{"compound": "HfAu2Cu", "space_group": "P4/mmm", "method": "PET-OMat-S (machine-learned potential)", "volume per atom [Å3/atom]": 17.1}
{"compound": "tetragonal Cu₂InGaSe₄", "space_group": "I4̄", "method": "HSE06", "ΔH_f [eV per atom]": -0.61}
{"compound": "orthorhombic Cu₂GeS₃", "space_group": "Cmc2₁", "experimental value": "Cu2GeS3 (Cc): formation enthalpy -0.369 eV per atom (by electromotive force measurements)", "method": "LDA", "remark": "doubtful: it includes the strain energy of another functional's geometry", "ΔH_f [eV per atom]": -0.42}
{"compound": "orthorhombic ordered MoSn₁.₅Ge₀.₅", "space_group": "Fmm2", "method": "PET-OMat-S (machine-learned potential)", "Voigt–Reuss–Hill shear modulus [GPa]": 73.71, "Young's modulus (Voigt–Reuss–Hill average) [GPa]": 183.3, "ν (Hill average)": 0.244, "longitudinal acoustic velocity (polycrystalline average) [km s⁻¹]": 5.038, "v_t (polycrystal) [km s⁻¹]": 2.933, "θ_D from the mean sound velocity [K]": 356.6}
{"compound": "T′-La₂CuO₄", "space_group": "I4/mmm", "system": "biaxial ε_∥ = +2%, (001) plane", "method": "HSE06", "electronic DOS in a window of about ±0.2 eV centered on the Fermi energy [states/eV per atom]": 0.089}
{"compound": "trigonal HfMo₃S₅Te₃", "space_group": "P3m1", "method": "HSE06+D3(BJ)", "computed bandgap energy [eV]": 0.00}
{"compound": "tetragonal La₂PdZnAs₂O₂", "space_group": "P4̄m2", "system": "uniaxially strained by +1.6% along [100]", "method": "HSEsol+SOC", "electronic DOS in a window of about ±0.2 eV centered on the Fermi energy [states/eV per atom]": 0.336, "strain energy E_s [meV/atom]": 1.668, "longitudinal stress in uniaxial tension (+) or compression (−) [GPa]": 1.871}
{"compound": "Cd2HgSe3", "space_group": "Cc", "system": "+1.5% biaxial strain in the (001) plane", "method": "MACE-MPA-0 (machine-learned potential)", "strain energy E_s [meV/atom]": 2.948, "mean in-plane stress σ_∥ (positive = tensile) [GPa]": 1.024}
{"compound": "BeGaAlTe4", "space_group": "I-4", "system": "+0.8% biaxial strain in the (001) plane", "method": "HSE06", "strain along the (001) plane normal [%]": -0.652}
{"compound": "cubic RbPN₂", "space_group": "Fd3̄m", "method": "PET-MAD-S 1.6 (machine-learned potential)", "ΔH_f [eV per atom]": -0.68}
{"compound": "Rb4Br2IClF4", "space_group": "Amm2", "system": "on the lattice of Cs4Br2IClF4", "method": "DD-PBE0", "computed lowest direct bandgap [eV]": 5.753}
{"compound": "monoclinic Cu₂InAlS₂Se₂", "space_group": "C2", "method": "PBEsol", "ΔH_f [eV per atom]": -0.58}
{"compound": "cubic Bi₂Ir", "space_group": "Fm3̄m", "experimental value": "Bi2Ir (monoclinic, P21/c): band gap 0 eV (a metal, no gap)", "method": "LDA", "computed bandgap energy [eV]": 0.00}
{"compound": "tetragonal Sc₂ZrTiAu₈", "space_group": "I4/mmm", "method": "PET-OMat-S (machine-learned potential)", "remark": "without LO-TO splitting", "ω_max(Γ) [cm-1]": 232}
{"compound": "tetragonal PbS₂", "space_group": "I4/mcm", "system": "uniaxially strained by +2.4% along [100]", "method": "LDA", "computed bandgap energy [eV]": 0.00}
{"compound": "monoclinic Y₂Co₂RhGe", "space_group": "C2/m", "method": "PET-OMat-S (machine-learned potential)", "Voigt–Reuss–Hill shear modulus [GPa]": 44.21, "Young's modulus (Voigt–Reuss–Hill average) [GPa]": 118.3, "maximum zone-centre vibrational frequency of the computational cell [cm-1]": 270.7, "excess enthalpy over a mechanical mixture of R3̄m Y₂Rh₃Ge and R3̄m Y₂Co₃Ge [meV/atom]": -3.162, "ν (Hill average)": 0.338, "longitudinal acoustic velocity (polycrystalline average) [km s⁻¹]": 4.789}
{"compound": "tetragonal Ti₂HfCN₂", "space_group": "I4/mmm", "method": "PET-OMAD-S (machine-learned potential)", "B_0 [GPa]": 256}
{"compound": "cubic YScCdAg", "space_group": "F4̄3m", "method": "PET-OMat-S (machine-learned potential)", "volume per atom [Å3/atom]": 23.3}
{"compound": "tetragonal Ba₂Mg₂As₂O", "space_group": "I4/mmm", "method": "PBEsol", "remark": "doubtful: the gap is so narrow that the bands may be inverted", "average electron effective mass [m_0]": 0.13}
{"compound": "rhombohedral RbRhO₂", "space_group": "R3̄m", "method": "PBEsol", "lowest zone-center optical phonon frequency (negative if imaginary) [cm-1]": 99.94}
{"compound": "SrLaPt2Ga2", "space_group": "P-3m1", "method": "AM05", "volume per atom [Å3/atom]": 22.8}
{"compound": "monoclinic NaLa₂RuO₆", "space_group": "C2/m", "experimental value": "NaLa2RuO6 (P21/c): volume 13.24 Å³/atom (diffraction)", "method": "SevenNet-l3i5 (machine-learned potential)", "remark": "not the ground state", "volume per atom [Å3/atom]": 13.7}
{"compound": "ZrTi2Se6", "space_group": "P-3m1", "system": "-2.4% uniaxial strain along [1-100]", "method": "r²SCAN+D3(BJ)", "lowest zone-center optical phonon frequency (negative if imaginary) [cm-1]": 23.71}
{"compound": "Li4BaBi2", "space_group": "R-3m", "method": "r²SCAN", "volume per atom [Å3/atom]": 26.1}